Computed values

K$_3$Cr$_2$P$_3$S$_{12}$ [P2$_1$/c] by BLYP (remark: it relaxed far from the starting structure) → average volume per atom 32 Å3/atom; vs experiment: volume = 26.15 Å³/atom (diffraction)
MnBr2 [P-3m1] by PBE+U → m$_{spin}$(Mn) 4.59 μ_B; vs experiment: ordered moment = 5 μB (trigonal, for Mn, 1.35 K)
Ca5(BO3)3F [Cm] by PBE → average volume per atom 13 Å3/atom; vs experiment: volume = 12.59 Å³/atom (diffraction)
inverse spinel CoGa$_2$O$_4$ [Imma], using the r2SCAN+U-optimized structure by r2SCAN+U with independent particles and HSE06's gap, at long wavelengths → index of refraction (n) 1.95, Δn 0.0201; vs experiment: CoGa2O4 (spinel, Fd-3m): refractive index = 2.212 (single crystal, at 300 nm, ellipsometry)
Th3P4-type La$_3$S$_4$ by AM05 → second-order elastic constant C$_{33}$ 130 GPa, second-order elastic constant C$_{44}$ 35.0 GPa, second-order elastic constant C$_{66}$ 35.0 GPa
BaNiF$_4$ [Cmc2$_1$] by r2SCAN → average volume per atom 14 Å3/atom; vs experiment: volume = 14.59 Å³/atom (296 K, diffraction)
tetragonal ZnF$_2$ by PBEsol (remark: without LO-TO splitting) → top zone-centre optical mode 504 cm-1; vs experiment: highest zone-centre phonon = 522 cm⁻¹ (rutile, B2g Raman)
double perovskite Cs$_2$NaFeCl$_6$ by r2SCAN+U+rVV10 (remark: in its own antiferromagnetic order) → total magnetic moment per atom 0.0 μB per atom
KAg$_{11}$V$_4$O$_{16}$ [Pbca] by BLYP (remark: it relaxed far from the starting structure) → formation energy -1.4 eV per atom
SrAl$_2$O$_4$ [P2$_1$] by optB88-vdW → computed smallest direct gap 4.33 eV; vs experiment: band gap = 6.5 eV
CaZn$_2$ [Imma] by AM05 → bulk modulus 50 GPa
P$_2$Se$_5$ [P2$_1$/c] by LDA → lattice constant a 6.780 Å, lattice parameter b 19.445 Å, lattice constant c 5.376 Å, β 112.82 °
ZrSe3 [P21/m], on the r2SCAN+rVV10 structure by r2SCAN+rVV10 with independent particles and HSE06's gap → high-frequency dielectric constant 9.57
α′-NaV$_2$O$_5$ by BLYP → static dielectric constant 12; vs experiment: static permittivity = 7.5 (single crystal, along c, far-infrared interference fringes at 1.2 THz)
V$_2$GeC [P6$_3$/mmc] by RPBE → total magnetic moment per atom 0.0 μB per atom
EuZnGeS4 [Fddd] by r2SCANh → m$_{spin}$(Eu) 6.91 μ_B